DFT results

vdW-DF-cx predicts that hexagonal Sc₃In₄Si₂ in P6̄2m has an average DOS within approximately ±0.2 eV of the Fermi level of 0.546 states/eV per atom.
MACE-MPA-0 (machine-learned potential) predicts that monoclinic HfSn₂GeO₈ in P2/m (remark: without LO-TO splitting) has an ω_max(Γ) of 735 cm⁻¹.
DFT (PBEsol) predicts that tetragonal LaPdPb₂Si in I4mm (with the lattice vectors of LaPdGe₂Si) has an average DOS within approximately ±0.2 eV of the Fermi level of 0.250 states/eV per atom.
r2SCAN+rVV10 gives monoclinic Zr₂HfNbSe₈ in C2/m ((100) in-plane biaxial strain of +2%) a mean atomic volume of 25 Å^3/atom.
hybrid DFT (HSE06) predicts that Ti3NbAl4 in C2/m has an E_form of -0.5 eV/atom.
BEEF-vdW gives cubic TiFe₂Pb in Fm3̄m an average DOS within approximately ±0.2 eV of the Fermi level of 0.407 states/eV per atom, a mean Fermi velocity ⟨v_F⟩ of 1.397 10⁵ m/s, a VRH shear modulus G of 84.12 GPa, an E_Hill of 215.4 GPa, an elastic stiffness constant C11 of 272.4 GPa and an elastic stiffness constant C12 of 109.2 GPa.
DFT (PBEsol) gives MgCu2SiSSe3 in Cm a bulk modulus of 72 GPa.
DFT (PBEsol) gives triclinic Mg₂V₂O₇ (uniaxially strained by +1.6% along [100], zero transverse strain) a low-frequency dielectric constant of 13. Experiment gives unstrained Mg2V2O7 (P-1) a static permittivity of 10.5 (polycrystal, microwave dielectric measurement).
PET-MAD-S 1.6 (machine-learned potential) predicts that trigonal BaScPd₂Ga₂ in P3̄m1 has a mean atomic volume of 22 Å^3/atom.
DFT (PBEsol) gives tetragonal ordered Ba₀.₅Sr₀.₅ZnSi₀.₇₅Ge₀.₂₅ in I4mm a lowest zone-centre optic mode frequency (negative when imaginary) of 66.27 cm⁻¹.
DFT (r2SCAN) predicts that tetragonal Au₂In₃Sn in P4̄m2 has a mean atomic volume of 24 Å^3/atom.
DFT (r2SCAN) predicts that rhombohedral ordered AlP₀.₄Sb₀.₆ in R3m has a reciprocal of the direction-averaged inverse hole effective mass of 0.257 m_e.
BLYP predicts that monoclinic Ta₂CrMn₂V in C2/m has an average DOS within approximately ±0.2 eV of the Fermi level of 1.097 states/eV per atom, an electron spin polarization in an energy window around E_F of 18.05 % and a largest on-site spin moment of 0.933 μ_B.
LC-ωPBE predicts that rhombohedral CsRbHCl in R3m ((0001) in-plane biaxial strain of -0.8%) has a calculated energy band gap of 9.4 eV.
DFT (PBEsol) gives orthorhombic YTiB₄ in Immm (remark: without LO-TO splitting) an ω_max(Γ) of 801 cm⁻¹.
PET-OMat-S (machine-learned potential) gives monoclinic Rb₃Bi₃Te₂SSe₃ in Cm a VRH shear modulus G of 14.81 GPa, an E_Hill of 37.62 GPa, a Poisson's ratio from the Hill-averaged bulk and shear moduli of 0.270, an aggregate compressional wave velocity V_P of 2.897 km/s, a speed of sound (shear waves, polycrystal) of 1.627 km/s and a Debye temperature derived from elastic moduli of 165.1 K.